Sn3SSeTe in C2, C2 order with 71% unlike pairs
functional: HSE
calculated band gap: 0.19 eV

Zr2Mn in I4/mmm, no. 139
functional: GGA-PBEsol
calculated band gap: 0.00 eV

TiCr2S6 in C2/m, no. 12, uniaxial strain ε = +1.5% along [010]
functional: HSE
calculated band gap: 0.00 eV

GeSe (germanium selenide) in P63/mmc, no. 194, (10-10) in-plane biaxial strain of -2.4%
functional: HSE
calculated band gap: 0.00 eV
experiment: unstrained GeSe (orthorhombic, Pnma): band gap 1.16 eV

SrPbO2 in P-3m1, no. 164
functional: MGGAC
calculated band gap: 1.00 eV

Hf5TaNbC3 in P3m1, no. 156
functional: HSE12
calculated band gap: 0.00 eV

FePdSe4 in P21/c, no. 14
functional: HSE
calculated band gap: 0.00 eV

ordered In1.25Ga0.75NAs in R3m, no. 160
functional: LDA
calculated band gap: 0.00 eV

Ga6PAs5 in C2, no. 5, uniaxial strain ε = +2% along [100]
functional: HSE
calculated band gap: 1.35 eV

orthorhombic BaCu2Se2, under biaxial strain of +3% in the (001) plane, other dimensions fixed
functional: HSE
calculated band gap: 1.63 eV
experiment: unstrained BaCu2Se2 (Pnma): band gap 1.8 eV (powder, 295 K, diffuse reflectance)

CuAgCrO4 in I-4
functional: SCAN0
calculated band gap: 2.29 eV

ordered IrIn0.2Al0.8 in P4/mmm, no. 123
functional: r²SCAN
calculated band gap: 0.00 eV

NaAuSe in P63/mmc
functional: HSE
calculated band gap: 0.00 eV

RbAg3Cl6 in Cmmm
functional: HSE
calculated band gap: 0.00 eV

ordered Ga0.6Al0.4P0.4Sb0.6 in I-4m2, no. 119
functional: LDA
calculated band gap: 0.23 eV

In6AlAs6P in R3m, no. 160
functional: PBEsol+D3(BJ)
calculated band gap: 0.00 eV